| Crystal | Space group | Case | Method | Remark | Result | experimental value |
|---|---|---|---|---|---|---|
| In<sub>4</sub>Ta<sub>2</sub>O<sub>11</sub> | P-1, No. 2 | - | M05 | - | calculated smallest direct gap 4.282 eV | - |
| Cd4SeTeS2 | Amm2 | +0.8% biaxial strain in the (100) plane | r²SCAN | - | calculated smallest direct gap 0.669 eV | - |
| GaNbO<sub>4</sub> (gallium niobate) | C2/m, No. 12 | (001) plane strained biaxially by +4.5%, remaining dimensions unchanged | HSE06 | - | calculated smallest direct gap 5.066 eV | - |
| ordered BaGeAs<sub>0.5</sub>P<sub>1.5</sub> | C2, No. 5 | +1.6% strain applied along the [001] axis | PBEsol | - | calculated smallest direct gap 0.457 eV | - |
| BaLaCuS<sub>2</sub>Se | Cmcm, No. 63 | - | r2SCANh | - | calculated smallest direct gap 2.296 eV | - |
| Bi<sub>3</sub>SbS<sub>2</sub>Te<sub>4</sub> | R3m, No. 160 | - | OFR2 | - | calculated smallest direct gap 0.721 eV | - |
| ordered ScIn<sub>0.5</sub>Ga<sub>0.5</sub>O<sub>3</sub> | R3, No. 146 | +1.5% [11-20] uniaxial strain, lateral dimensions fixed | HSE06 | - | calculated smallest direct gap 4.758 eV | - |
| ordered WS<sub>0.5</sub>SeTe<sub>0.5</sub> | P3m1, No. 156 | -0.8% (0001) biaxial strain | HSE06+D3 | - | calculated smallest direct gap 1.435 eV; strain energy per atom 2.303 meV atom⁻¹; average in-plane stress (tensile positive) -2.098 GPa | - |
| BaSe (barium selenide) | P6<sub>3</sub>/mmc, No. 194 | - | evGW0@r2SCAN | - | calculated smallest direct gap 3.397 eV | BaSe (phase not stated): smallest direct gap = 3.66 eV (2 K, at X) |
| ordered Mo<sub>0.5</sub>W<sub>0.5</sub>N<sub>2</sub> | P-6m2, No. 187 | +3% (11-20) biaxial strain | PBE0 | doubtful: the step to a band edge, which was taken from another method's bands, may not hold here | calculated smallest direct gap 2.079 eV | - |
| BAl<sub>2</sub>P<sub>2</sub>As | P3m1, No. 156 | - | r2SCAN-L | - | calculated smallest direct gap 1.131 eV | - |
| CdHg<sub>2</sub>S<sub>2</sub>Se | R3m, No. 160 | -1.5% (0001) biaxial strain | HSE06 | - | calculated smallest direct gap 0.636 eV; strain energy per atom 3.627 meV atom⁻¹; average in-plane stress (tensile positive) -1.474 GPa | - |
| MgAs<sub>4</sub>O<sub>8</sub> | P-1, No. 2 | - | rev-vdW-DF2 | - | calculated smallest direct gap 1.645 eV | - |
| C<sub>6</sub>H<sub>6</sub>Br<sub>2</sub>N<sub>2</sub>O | P-1, No. 2 | at the lattice parameters of C<sub>6</sub>H<sub>6</sub>I<sub>2</sub>N<sub>2</sub>O | HSE06+D3 | - | calculated smallest direct gap 4.085 eV | - |
| HgB<sub>2</sub>GeO<sub>6</sub> | R-3, No. 148 | -2.25% (11-20) biaxial strain | HSE06 | - | calculated smallest direct gap 4.165 eV | - |
| N | C2/c | at 2 GPa | GLLB-SC | - | calculated smallest direct gap 11.00 eV | N2 (Pa-3): optical gap = 8.5 eV (film, 6 K, VUV absorption) |
| Pb<sub>2</sub>Sn<sub>2</sub>HgS<sub>5</sub> | Cm, No. 8 | +0.5% (001) biaxial strain | PBEsol | - | calculated smallest direct gap 0.394 eV | - |
| C4F6 | R-3m | - | HSE06+D3 | - | calculated smallest direct gap 7.713 eV | - |
| Ca<sub>3</sub>Mg<sub>6</sub>Sb<sub>2</sub>PAs<sub>3</sub> | P31m, No. 157 | - | GW (G₀W₀@r2SCAN) | - | calculated smallest direct gap 2.528 eV | - |
| Ga<sub>2</sub>AlPAs<sub>2</sub> | Imm2, No. 44 | - | GW (G₀W₀@PBEsol) | - | calculated smallest direct gap 1.968 eV | - |
| C<sub>10</sub>H<sub>16</sub>O<sub>5</sub> | P1, No. 1 | P = 2 GPa | LDA | - | calculated smallest direct gap 5.518 eV | - |
| Cs<sub>2</sub>SiF<sub>6</sub> (cesium hexafluorosilicate) | Fm-3m, No. 225 | (111) plane strained biaxially by +2%, remaining dimensions unchanged | evGW0@PBEsol | - | calculated smallest direct gap 11.30 eV | - |
| CaIn<sub>2</sub>CdCl<sub>6</sub> | R3, No. 146 | - | r2SCAN0 | - | calculated smallest direct gap 5.458 eV | - |
| ordered Li<sub>0.5</sub>Na<sub>0.5</sub>AlSe<sub>2</sub> | I-42m, No. 121 | - | r²SCAN | - | calculated smallest direct gap 2.562 eV | - |
| dry ice (carbon dioxide) | - | - | DD-RSH-CAM | - | calculated smallest direct gap 12.68 eV | - |
| C<sub>5</sub>H<sub>5</sub>BO<sub>4</sub> | P2<sub>1</sub>/c, No. 14 | - | evGW0@r2SCAN | - | calculated smallest direct gap 5.646 eV | - |
| ordered CuGa<sub>0.5</sub>Al<sub>0.5</sub>Se<sub>2</sub> | Aem2, No. 39 | (001) plane strained biaxially by +3.6%, remaining dimensions unchanged | HSE06 | - | calculated smallest direct gap 0.680 eV | - |
| ordered Sr<sub>5</sub>N<sub>2</sub>Se<sub>0.5</sub>S<sub>1.5</sub> | P1, No. 1 | -1% (010) biaxial strain | PBEsol | - | calculated smallest direct gap 0.895 eV | - |
| Tl2Ga2S3Te | Pm | - | r²SCAN | - | calculated smallest direct gap 0.606 eV | - |
| VCoSi | R-3m, No. 166 | - | HISS+SOC | - | calculated smallest direct gap 1.150 eV; harmonic average of the effective mass of holes over crystal directions 0.737 m₀ | - |
| ordered Sr<sub>0.5</sub>Ca<sub>0.5</sub>P<sub>2</sub>O<sub>4</sub> | Cm, No. 8 | - | rev-vdW-DF2 | - | calculated smallest direct gap 3.465 eV | - |
| Cs3K2AgSb2 | R-3m | -3.6% biaxial strain in the (10-10) plane, other dimensions held | evGW0@PBEsol | - | calculated smallest direct gap 2.458 eV | - |